Simulation summary

Compound & Symmetry & Case & Functional & Remark & Result & experimental value \\
\hline
WTiCN & P3m1 & - & GGA-PBE & - & density of states within about 0.2 eV of the Fermi level 0.318 states/eV per atom; mean Fermi velocity 2.361 10⁵ m/s; spin polarisation near the Fermi level -12.47 %; largest spin moment on one atom 0.424 μB & - \\
RbTlBi2O4 & C2 & +2% uniaxial strain along [100], other dimensions held & GGA-PBE & - & energy relative to the unstrained cell 0.821 meV/atom; uniaxial stress, positive in tension 0.660 GPa & - \\
Mg$_2$CaAs$_2$ & P$\bar{3}$m1 & biaxial ε$_∥$ = +1.6%, (0001) plane & GW (G₀W₀@PBE) & - & calculated band gap 1.87 eV & - \\
Zr$_2$Hf$_2$Se$_4$Te$_3$S & - & atomically thin sheet, uniaxially strained by +2% along a shortest lattice vector, transverse dimensions unchanged & HSE & doubtful: the step to a band edge, which was taken from another method's bands, may not hold here & calculated band gap 0.29 eV & - \\
TiZrCaBaO$_6$ & F$\bar{4}$3m & - & MACE-MPA-0 (machine-learned potential) & - & volume 13.6 Å³/atom & - \\
cubic SrTiO3 & Pm-3m & started as Pmmm & GGA-PBE & - & volume 12.3 Å³/atom & volume 11.91 Å³/atom (diffraction) \\
V$_3$TiO$_8$ & Pmm2 & - & GGA-PBE & - & net moment 0.25 μB/atom & - \\
Tl2SnCl6 & Fm-3m & - & GLLB-SC & - & calculated band gap 4.43 eV & - \\
Sn$_2$CuAu & P$\bar{3}$m1 & - & AM05 & - & density of states within about 0.2 eV of the Fermi level 0.334 states/eV per atom; mean Fermi velocity 11.19 10⁵ m/s & - \\
CoRuSi$_2$ & P2$_1$ & - & GGA-PBE & - & density of states within about 0.2 eV of the Fermi level 0.562 states/eV per atom; spin polarisation near the Fermi level -12.03 %; largest spin moment on one atom 0.564 μB & - \\
cubic SrSi$_2$ & - & - & GGA-PBE & - & shear modulus (Hill average) 31.43 GPa; Young's modulus (Hill average) 80.30 GPa; energy relative to the P4332 structure 0.00 meV/atom; Poisson's ratio (Hill average) 0.277; longitudinal speed of sound in a polycrystal 5.476 km/s; transverse speed of sound in a polycrystal 3.039 km/s & - \\
Zn4GeSiO8 & I-4 & -1% uniaxial strain along [110] & rigid-ion Morse (force field) & - & volume 11.7 Å³/atom & - \\